Calculated properties

Ga10AlSbP12 [P1] by HSE06@PBE => calculated electronic band gap 0.74 eV
CdZnSe2 [Pmc21], (010) surface, 7.2 Å film by r2SCAN => avg. NN distance rNN 2.496 Å, film thickness (nucleus to nucleus) 5.184 Å, closest atom–atom distance 2.458 Å
trigonal NbSi3C4 [P3m1], B_C (site 2 of 4), 1 out of 16 by r2SCAN => mean density of states in a window of roughly ±0.4 eV centred on EF 0.265 states/eV per atom
monoclinic GeHfSiO6 [P2] by PBEsol => E_form -2.62 eV per atom
rhombohedral InAlSb2 [R3m], Ge_Sb (next to 3 Al and 1 In), 1 out of 14 by PET-OMAD-S (machine-learned potential) => ΔE_sub 0.68 eV
cubic Sc4Ir7Si6 [Im-3m] by r2SCAN => lattice parameter along the a axis 8.036 Å
trigonal Pb3Zr2TiO9 [P3m1] by PBEsol => average volume per atom 13.7 Å³ per atom
hexagonal hafnium nitride (HfN) [P63/mmc], (10-10)-oriented surface, t_film = 13.6 Å by rVV10 => work function φ 4.12 eV [experimental value: HfN (Fm-3m): work function 3.7 eV]
γ-indium monoselenide, 2D sheet, 3 monolayers by r2SCAN+D3(BJ) => electron affinity χ 4.58 eV [experimental value: InSe (layered, R3m): electron affinity 4.45 eV (few layers)]
monoclinic Ti2CN [C2/m] by SevenNet-l3i5 (machine-learned potential) => E_form -1.37 eV per atom
zinc-blende aluminum phosphide [F-43m], neutral Va_Al, 32-atom supercell by HSE03 => calculated largest eigenvalue gap in the neighborhood of the Fermi level 1.070 eV, calculated energy gap between occupied and unoccupied states 0.556 eV, max. atomic spin moment ms 0.282 μ_B [experimental value: undoped AlP (F-43m): band gap 2.5 eV (4 K, excitonic edge of the indirect gap)]
Ag [Fm-3m], neutral Ag vacancy, 27-atom cell, from the pure elements by PBE (remark: doubtful) => defect formation energy 0.66 eV [experimental value: Ag (Fm-3m): vacancy formation energy 1.09 eV (length and x-ray expansion)]
nickel monosilicide (NiSi), (001)-oriented film, ~11 Å thick, outermost Ni replaced by Pd by PBEsol => mean density of states in a window of roughly ±0.2 eV centred on EF 0.332 states/eV per atom
orthorhombic MnFePdNi2Pt3 [Amm2] by LAK (remark: doubtful: it includes the strain energy of another functional's geometry) => E_form -0.39 eV per atom
cubic chromium (Cr) [Im-3m], (111)-oriented surface, t_film = 4.9 Å by WC => mean density of states in a window of roughly ±0.2 eV centred on EF 1.325 states/eV per atom
Sb2SeTe2 [R3m], sheet, 2 layers by r2SCAN+D3(BJ) => CBM effective mass 0.13 m0
tetragonal LaSi2TaO8 [I-4m2], (100)-oriented surface, t_film = 6.9 Å by PBEsol => avg. NN distance rNN 1.740 Å, film thickness (nucleus to nucleus) 6.048 Å, closest atom–atom distance 1.589 Å
triclinic InSb3Se3Te3 [P1], neutral Va_Te (next to 2 In and 1 Sb), 30-atom supercell by PBE+D3(BJ) => average outward movement of the atoms coordinating the defect site -0.321 Å, maximum host-atom displacement 1.424 Å
RbBH4, (001) film, about 10 Å thick (on the ordered crystal's own axes), with F for the outermost H by r2SCAN => electron affinity χ 0.60 eV
WC-type tantalum nitride, (11-20)-oriented surface, t_film = 7.3 Å by r2SCAN => E_surf 3.43 J m⁻²
Cs2GeF6 [Fm-3m], (110) surface, 6.5 Å film by PBE0@PBE => ionization potential 10.21 eV
trigonal Mg2CdO3 [P-3m1], (10-10)-oriented surface, t_film = 7.9 Å by LDA => E_surf 2.64 J m⁻²
tetragonal Mg2SSe [P4/mmm], (110)-oriented surface, t_film = 10.6 Å by PBEsol => electron affinity χ 3.11 eV
Sn3GeO4, sheet by BLYP (remark: doubtful) => electron affinity χ 2.61 eV